orthorhombic Cu2CdGeTe2Se2 in Fmm2, no. 42 | rev-vdW-DF2 | atomic volume 27 Å³/atom
Cr3Si in Pm-3n, -1% biaxial strain in the (111) plane | BLYP | atomic volume 12 Å³/atom [experiment: unstrained Cr3Si (Pm-3n): volume = 11.81 Å³/atom (diffraction)]
cubic W6IrNi in Pm-3, no. 200 | DFT-LDA | atomic volume 15 Å³/atom
orthorhombic LiGaSeS in I212121, no. 24 | r²SCAN | atomic volume 22 Å³/atom
rhombohedral BaPdCdGa in R3m, no. 160 | HSE | atomic volume 27 Å³/atom
tetragonal LiCd2GaS4 in I-42m, no. 121 | SevenNet-0 (machine-learned potential) | atomic volume 23 Å³/atom
hexagonal SrO in P63/mmc, no. 194, starting from the wurtzite structure | GGA-PBEsol | atomic volume 20 Å³/atom [experiment: SrO (Fm-3m): volume = 17.18 Å³/atom (diffraction)]
cubic Pb2CdTeO6 in Fm-3m, no. 225 | HSE | atomic volume 14 Å³/atom